First-principles data

At the rev-vdW-DF2 level, CdI2-type vanadium(II) iodide (remark: open d shells are described poorly without a U) shows an atomic volume of 32.0 Å³/atom.

At the rev-vdW-DF2 level, orthorhombic Zr2P in Cmmm, #65 shows an atomic volume of 18.8 Å³/atom.

According to rev-vdW-DF2, baddeleyite (zirconium(IV) oxide) has an atomic volume of 11.8 Å³/atom. When it is measured, the volume is 11.70 Å³/atom (diffraction).

At the rev-vdW-DF2 level, rhombohedral ditungsten nitride in R-3m, #166 shows an atomic volume of 12.2 Å³/atom.

According to rev-vdW-DF2, hexagonal Rh7B3 in P6_3mc, #186 has an atomic volume of 11.7 Å³/atom.

According to rev-vdW-DF2, Rh2O3 in Pbcn has an atomic volume of 10.2 Å³/atom.

At the rev-vdW-DF2 level, beta′-molybdic anhydride shows an atomic volume of 13.2 Å³/atom. Measurements on it find a volume of 13.18 Å³/atom (diffraction).

According to rev-vdW-DF2, trigonal Ni2H in P-3m1, #164 has an atomic volume of 7.8 Å³/atom.

According to rev-vdW-DF2, monoclinic platinum(V) fluoride in P2_1/c, #14 (remark: open d shells are described poorly without a U) has an atomic volume of 13.5 Å³/atom. Experiment gives it a volume of 14.00 Å³/atom (293 K, diffraction).

According to rev-vdW-DF2, wurtzite aluminium nitride in P6_3mc, #186 has an atomic volume of 10.6 Å³/atom. Experimentally, it has a volume of 10.43 Å³/atom (diffraction).

At the rev-vdW-DF2 level, rocksalt titanium(III) nitride shows an atomic volume of 9.5 Å³/atom. When TiN (Fm-3m) is measured, the volume is 9.49 Å³/atom (diffraction).

According to rev-vdW-DF2, ε-zirconium(II) hydride in I4/mmm, #139 has an atomic volume of 9.1 Å³/atom. As measured, it has a volume of 9.13 Å³/atom (diffraction).

At the rev-vdW-DF2 level, α-titanium(III) bromide (remark: has imaginary modes; open d shells are described poorly without a U) shows an atomic volume of 27.2 Å³/atom. As measured, TiBr3 (R-3) has a volume of 28.21 Å³/atom (diffraction).

According to rev-vdW-DF2, tetragonal Zr3P in P4_2/n, #86 has an atomic volume of 19.4 Å³/atom.

At the rev-vdW-DF2 level, orthorhombic V3B4 in Immm, #71 shows an atomic volume of 8.5 Å³/atom. Measurements on V3B4 (Immm) find a volume of 8.62 Å³/atom (295 K, diffraction).

According to rev-vdW-DF2, beta-ZrSi in Cmcm has an atomic volume of 17.6 Å³/atom. When ZrSi (Cmcm) is measured, the volume is 17.49 Å³/atom (diffraction).